compound & symmetry & method & computed band gap [eV] & experiment \\
\hline
MgSi12C12 & P3m1, trigonal & HSE & 2.06 & - \\
KVO2 & C2/m & r²SCAN+U & 0.91 & - \\
CoNi3Be4 & Im-3m & r²SCAN & 0.00 & - \\
(SF3)(BF4) & Cmc21, orthorhombic & HSE06+D3 & 7.78 & - \\
alpha-CaF2 & - & PBE0 & 10.13 & optical gap = 11.11 eV (single crystal, synchrotron normal-incidence reflectance) \\
Pt4Ge3Sb2Te3 & R3, rhombohedral & HSE & 0.39 & - \\
Sr3Pb2Ti6SnO18 & Cm, monoclinic & HSE & 2.82 & - \\
Ca3YCoHf5Ti6O28 & P1, triclinic & HSE & 4.19 & - \\